{"compound": "IrLuSi", "space_group": "#62", "method": "DFT-PBE", "formation energy per atom [eV per atom]": -1.08}
{"compound": "Au₃KS₂", "space_group": "#166", "method": "DFT-HSE06", "calculated min. direct gap [eV]": 3.81}
{"compound": "Y(OH)F₂·H₂O", "space_group": "#57", "method": "r2SCAN+rVV10", "formation energy per atom [eV per atom]": -2.51}
{"compound": "NiBr2", "space_group": "I41/amd", "method": "r2SCAN+rVV10", "magnetic moment per atom [μ_B/atom]": 0.00}
{"compound": "BaGa2GeS6", "space_group": "P1", "method": "r2SCAN+rVV10", "formation energy per atom [eV per atom]": -1.13}
{"compound": "GaCuRb₂I₆", "space_group": "#1", "method": "r2SCAN+rVV10", "volumetric mass density [g/cm^3]": 4.31, "E_hull (compound itself excluded from the hull) [meV per atom]": 53, "cohesive energy [eV per atom]": 2.66}
{"compound": "layered perovskite TiSr₂O₄", "method": "r2SCAN+rVV10", "modulus of elasticity in shear [GPa]": 84, "Young's modulus (Y) [GPa]": 212}
{"compound": "natisite-type TiLi₂GeO₅", "method": "DFT-HSE06", "magnetic moment per atom [μ_B/atom]": 0.00}
{"compound": "K₆Si₂O₇", "space_group": "#148", "method": "DFT-PBEsol", "calculated bandgap [eV]": 3.20}
{"compound": "AlIn₂LiF₆", "space_group": "#225", "method": "DFT-r2SCAN", "magnetic moment per atom [μ_B/atom]": 0.00}
{"compound": "MoCuO₄-III", "space_group": "#2", "method": "DFT-r2SCAN", "maximum magnetic moment on an individual atom [Bohr magnetons]": 0.66, "magnetisation μ0M [T]": 0.00, "ferromagnetic stabilization energy relative to the lowest competing magnetic order [meV per magnetic atom]": -18.8}
{"compound": "Ag₃TlTe₂", "space_group": "#174", "method": "DFT-PBE", "magnetic moment per atom [μ_B/atom]": 0.00}
{"compound": "YCr3(BO3)3", "space_group": "R32", "method": "DFT-PBE", "magnetic moment per atom [μ_B/atom]": 0.00}
{"compound": "cubic antiperovskite Mg₃SbN", "method": "DFT-HSE06", "calculated bandgap [eV]": 1.41, "experiment": "Mg3SbN (Pm-3m): smallest direct gap = 1.3 eV (film, 295 K, optical absorption onset)"}
{"compound": "UGd₃N₄", "space_group": "#139", "method": "DFT-r2SCAN", "remark": "the magnetic order is undecided", "magnetic moment per atom [μ_B/atom]": 0.00}
{"compound": "AlGdSi₂", "space_group": "#164", "method": "DFT-r2SCAN", "maximum magnetic moment on an individual atom [Bohr magnetons]": 7.09, "magnetisation μ0M [T]": 0.00, "abs(P(EF)) [%]": 0.0, "ferromagnetic stabilization energy relative to the lowest competing magnetic order [meV per magnetic atom]": -28}
{"compound": "K4FeO3", "space_group": "R3", "method": "r2SCAN+rVV10", "volumetric mass density [g/cm^3]": 2.70, "E_hull (compound itself excluded from the hull) [meV per atom]": 91, "cohesive energy [eV per atom]": 3.51}
{"compound": "Ni₃Ta", "space_group": "#59", "method": "DFT-r2SCAN", "modulus of elasticity in shear [GPa]": 90, "Young's modulus (Y) [GPa]": 241}
{"compound": "BiCaLi", "space_group": "#186", "method": "r2SCAN+rVV10", "modulus of elasticity in shear [GPa]": 29.5, "Young's modulus (Y) [GPa]": 69.5}
{"compound": "ScTlF₄", "space_group": "#15", "method": "DFT-HSE06", "calculated bandgap [eV]": 5.41}
{"compound": "Au₂CuKS₂", "space_group": "#15", "method": "DFT-r2SCAN", "V/N [Å3/atom]": 25.5}
{"compound": "Cs₃P₁₁", "space_group": "#60", "method": "DFT-HSE06", "formation energy per atom [eV per atom]": -0.40}
{"compound": "LiBF4", "space_group": "Cc", "method": "DFT-r2SCAN", "modulus of elasticity in shear [GPa]": 3, "Young's modulus (Y) [GPa]": 8}
{"compound": "Li₄NH", "space_group": "#88", "method": "DFT-r2SCAN", "formation energy per atom [eV per atom]": -0.46}
{"compound": "PtMgSc", "space_group": "#62", "method": "DFT-r2SCAN", "magnetic moment per atom [μ_B/atom]": 0.00}
{"compound": "Fe₂Li₂TeSe₃", "space_group": "#5", "method": "DFT-r2SCAN", "volumetric mass density [g/cm^3]": 4.15, "E_hull (compound itself excluded from the hull) [meV per atom]": 36, "cohesive energy [eV per atom]": 3.50}
{"compound": "LiNa₂As", "space_group": "#194", "method": "DFT-PBE", "magnetic moment per atom [μ_B/atom]": 0.00}
{"compound": "Co₁₄Mn₃Y₂", "space_group": "#166", "method": "DFT-r2SCAN", "V/N [Å3/atom]": 13.1}
{"compound": "NaMnOF", "space_group": "P3m1", "method": "r2SCAN+U", "maximum magnetic moment on an individual atom [Bohr magnetons]": 3.99, "magnetisation μ0M [T]": 0.00, "ferromagnetic stabilization energy relative to the lowest competing magnetic order [meV per magnetic atom]": -122}
{"compound": "Rh₅K₃Te₁₀", "space_group": "#12", "method": "DFT-r2SCAN", "volumetric mass density [g/cm^3]": 5.73, "E_hull (compound itself excluded from the hull) [meV per atom]": 14, "cohesive energy [eV per atom]": 3.56, "electronic density of states at the Fermi level N(EF) [per eV per atom]": 0.34}
{"compound": "DyB₃O₆", "space_group": "#148", "method": "r2SCAN+rVV10", "remark": "4f moments left out", "magnetic moment per atom [μ_B/atom]": 0.00}
{"compound": "PbIrBa₅Ge", "space_group": "#69", "method": "DFT-r2SCAN", "volumetric mass density [g/cm^3]": 6.27, "E_hull (compound itself excluded from the hull) [meV per atom]": 0, "cohesive energy [eV per atom]": 3.56, "electronic density of states at the Fermi level N(EF) [per eV per atom]": 0.13}